Computed values

- Ga (elemental gallium) (#166): PET-OMat-S (machine-learned potential) (remark: without LO-TO splitting) highest zone-center phonon 249 cm⁻¹; vs lab value: Ga (Cmce): highest zone-centre phonon = 246 cm⁻¹ (Raman scattering)
- TiCu4Al3 (#139): LDA (remark: doubtful: it includes the strain energy of another functional's geometry) formation energy -0.24 eV per atom
- K2GaInO4 (#10): LDA electron effective mass 0.30 electron masses
- IrPt3 (#47): PET-OMAD-S (machine-learned potential) shear modulus (Hill average) 97.53 GPa, Young's modulus (Hill average) 263.4 GPa, Poisson's ratio (Hill average) 0.350, longitudinal speed of sound in a polycrystal 4.401 km/s, transverse speed of sound in a polycrystal 2.112 km/s, elastic Debye temperature 288.2 K
- RePt8 (I4/mmm): MACE-MPA-0 (machine-learned potential) formation energy -0.07 eV per atom
- In3As2Sb (#44): PBEsol (remark: without LO-TO splitting) highest zone-center phonon 214 cm⁻¹
- LiAuH2 (#166), +1.5% [0001] uniaxial strain: PET-MAD-S 1.6 (machine-learned potential) volume 10.7 Å³ per atom
- Sc3GaN (#221): HISS+SOC volume 16.5 Å³ per atom
- LiNbRhGa (F-43m): PBEsol+DMFT largest lasting moment of a d shell in the paramagnet 0.034 μB, largest instantaneous moment of a d shell 1.742 μB
- AgInBr4 (#82), under 3 GPa: HSE06 (remark: without LO-TO splitting) highest zone-center phonon 235 cm⁻¹
- MnCo3B2 (Fmm2): MACE-MPA-0 (machine-learned potential) volume 8.7 Å³ per atom
- CaIn2As2 (#166): r2SCAN+D4 volume 26.6 Å³ per atom
- SrLa (P4/nmm), on the lattice of CaLa: WC (remark: doubtful) mean Fermi velocity 2.046 10⁵ m/s
- Sr4PtPd (#12): HSE06 volume 40.1 Å³ per atom
- LaCuO2 (#194): HSE06+BSE (remark: doubtful) binding energy of the lowest direct exciton 0.745 eV, energy of the lowest bright exciton 3.367 eV, refractive index at 589 nm with excitons 2.289
- Ag3SO4F (P-43m): r²SCAN volume 13.8 Å³ per atom